Calculated properties

crystal & symmetry & case & expt. & method & remark & E_f [eV/atom] \\
\hline
Rh-Ni-Pt compound Rh3Ni2Pt2 & Cmcm & - & - & r²SCAN & doubtful & -0.04 \\
NbW3CoNi3Ge4 & Pm & - & - & DFT-LDA & doubtful: it includes the strain energy of another functional's geometry & -0.21 \\
RhSn & P63/mmc & - & - & HSE & doubtful: it includes the strain energy of another functional's geometry & -0.64 \\
Cd3Zn2Se3TeS & Cm & - & - & HSE & - & -0.73 \\
Ti-Ta-Co-Al compound Ti3TaCoAl5 & P4mm & - & - & r²SCAN & - & -0.43 \\
potassium silver fluoride K3Ag5F8 & Amm2 & - & - & optB88-vdW & doubtful: it includes the strain energy of another functional's geometry & -1.87 \\
titanium molybdenum sulfide TiMoS4 & Cm & 2D form, 1L & - & PET-OMat-S (machine-learned potential) & doubtful: it includes the strain energy of another functional's geometry & -1.00 \\
Ag2ZnAsSe4 & I-4 & - & - & BEEF-vdW & doubtful: it includes the strain energy of another functional's geometry & -0.17 \\
Mo-W-Cr compound Mo2W2Cr9 & R3m & - & - & r2SCAN-L & doubtful: it includes the strain energy of another functional's geometry & 0.14 \\
Y4Sb3Bi & I4/mmm & - & - & HSE & doubtful: it includes the strain energy of another functional's geometry & -1.34 \\
calcium palladium silver antimonide Ca2Pd4AgSb3 & P-4m2 & - & - & GGA-PBEsol & - & -0.67 \\
Pt2NiCu3 & C2/m & - & - & vdW-DF-C09 & doubtful: it includes the strain energy of another functional's geometry & -0.10 \\
Ni-Zn-Al compound NiZnAl4 & I41/amd & - & - & DFT-LDA & doubtful: it includes the strain energy of another functional's geometry & -0.26 \\
Mn-Co-Zn compound Mn2CoZn & F-43m & - & - & r²SCAN & doubtful: it includes the strain energy of another functional's geometry & 0.10 \\
Mg-Au-Ga compound Mg4Au3Ga & P4/mmm & - & - & HSE & doubtful: it includes the strain energy of another functional's geometry & -0.47 \\
yttrium platinum germanide YPt2Ge & P63/mmc & - & - & HSE & doubtful: it includes the strain energy of another functional's geometry & -1.14 \\
titanium aluminum arsenide Ti6AlAs2 & P-62m & - & - & r²SCAN & - & -0.72 \\
elpasolite cesium sodium lanthanum chloride & Fm-3m & - & formation enthalpy -2391 kJ/mol, or -2.478 eV/atom (ideal cryolite (elpasolite), cubic, single crystal, 298 K, solution calorimetry with thermochemical cycle) & SevenNet-l3i5+D3(BJ) (machine-learned potential) & - & -2.31 \\
BiInO3 & Pnma & - & - & PBEsol+D3 & doubtful: it includes the strain energy of another functional's geometry & -1.49 \\
iron cobalt rhodium arsenide FeCo3Rh4As8 & Cm & - & - & optPBE-vdW & doubtful: it includes the strain energy of another functional's geometry & -0.28 \\
PbSn2S2Se & Cmc21 & - & - & r²SCAN & doubtful: it includes the strain energy of another functional's geometry & -0.48 \\
W3ReSe4Te4 & Imm2 & - & - & HSE06+D3(BJ) & - & -0.29 \\
Cs-Na-Li-Bi compound CsNa2Li3Bi2 & P3m1 & - & - & PET-MAD-S 1.6+D3(BJ) (machine-learned potential) & - & -0.52 \\
scandium zirconium nickel silicide Sc2ZrNi4Si4 & Immm & - & - & MACE-MPA-0 (machine-learned potential) & - & -0.86 \\